Computed values

[SOGGA11-X] SnMg2GeAs4 (I-4, no. 82): calculated E_g = 2.92 eV
[HSE06] ZnMgTe2 (I-42d, no. 122), biaxially strained by -1% in the (110) plane: strain component in the direction normal to (110) = 0.853 %
[GGA-PBEsol] Ga2Pt2ScMg (P-3m1, no. 164): V/N = 16.4 Å^3/atom
[vdW-DF-cx] Ca2CuO3 (dicalcium cuprate) (Immm, no. 71) (remark: without LO-TO splitting): highest-frequency Γ mode without LO–TO splitting = 667 cm^-1 [experiment: highest zone-centre phonon 670 cm⁻¹ (powder, FTIR transmission)]